## Mg2Ni2Ta2O9 (P-3c1)
r2SCAN+U results
enthalpy of formation: -2.67 eV/atom

## Li5NCl2 (#166)
optB86b-vdW results
enthalpy of formation: -1.25 eV/atom

## DyFeO3 (Pm-3m)
r2SCAN+U results
enthalpy of formation: -2.57 eV/atom
experiment: DyFeO3 (Pnma): formation enthalpy = -1370 kJ/mol (298.15 K, solid-state electrochemical cells and DSC)

## ReRu (#187)
r²SCAN results
enthalpy of formation: -0.08 eV/atom

## Fe2Co4GaSi (#166)
r²SCAN results
enthalpy of formation: -0.35 eV/atom

## Yb9Sn3O2 (#164)
r²SCAN results
enthalpy of formation: -1.40 eV/atom

## Li5Ba3Cd2 (#127)
r²SCAN results
enthalpy of formation: -0.13 eV/atom

## Co2CuSi4 (#166)
r²SCAN results
enthalpy of formation: -0.14 eV/atom